First-principles data

tetragonal Ti3P (#86)
functional: r2SCAN
mean atomic volume: 15.4 Å3/atom

cubic ScZr6N8 (#225)
functional: r2SCAN
mean atomic volume: 12.5 Å3/atom

monoclinic Zr18Mo8B3 (#12)
functional: r2SCAN
mean atomic volume: 19.3 Å3/atom

hexagonal Hf6NiGaSb (#174)
functional: r2SCAN
mean atomic volume: 19.8 Å3/atom

monoclinic ordered In0.8Ga0.2N (#4)
functional: r2SCAN
mean atomic volume: 14.7 Å3/atom

orthorhombic Sc2B2O (#38)
functional: r2SCAN
mean atomic volume: 12.3 Å3/atom

zinc aluminate spinel
functional: r2SCAN
mean atomic volume: 9.4 Å3/atom
experimental value: volume 9.46 Å³/atom (diffraction)

L12 ThIn3
functional: r2SCAN
mean atomic volume: 26.4 Å3/atom
experimental value: volume 30.51 Å³/atom (diffraction)

rhombohedral W9Re (#166)
functional: r2SCAN
mean atomic volume: 15.8 Å3/atom

orthorhombic tellurium(VI) oxide (TeO3) (#63)
functional: r²SCAN+rVV10
mean atomic volume: 13.2 Å3/atom
experimental value: TeO3 (R-3c): volume 11.27 Å³/atom (diffraction)

Hf3B2N2 (P63/mmc)
functional: r2SCAN
mean atomic volume: 10.9 Å3/atom

γ-dinickel orthosilicate
functional: r2SCAN
mean atomic volume: 9.3 Å3/atom
experimental value: volume 9.30 Å³/atom (296 K, diffraction)

orthorhombic Ni5ZnSi2 (#65)
functional: r2SCAN
mean atomic volume: 10.8 Å3/atom

hexagonal Hf6BeGe2 (#189)
functional: r2SCAN
mean atomic volume: 18.9 Å3/atom

trigonal Ca4Bi2O9 (#165)
functional: r2SCAN
mean atomic volume: 14.4 Å3/atom

cubic Rh2ZnGa (#225)
functional: r2SCAN
mean atomic volume: 13.3 Å3/atom

monoclinic Sn2Nb2O7 (#12)
functional: r2SCAN
mean atomic volume: 14.3 Å3/atom

hexagonal Zr5Si3O (#193)
functional: r2SCAN
mean atomic volume: 16.8 Å3/atom

Zr13Be4B22 (P-6)
functional: r2SCAN
mean atomic volume: 10.7 Å3/atom

rhombohedral Mn2Fe3Si (#166)
functional: r2SCAN
mean atomic volume: 12.7 Å3/atom

orthorhombic Nb2IrBe2 (#71)
functional: PBEsol
mean atomic volume: 13.0 Å3/atom

orthorhombic DyAl2Si (#63)
functional: r2SCAN
mean atomic volume: 18.6 Å3/atom

trigonal Ca4Ag4Bi2O9 (#147), no spin
functional: r2SCAN
mean atomic volume: 16.0 Å3/atom

monoclinic Tl2Ge2O7 (#14)
functional: HSEsol
mean atomic volume: 13.3 Å3/atom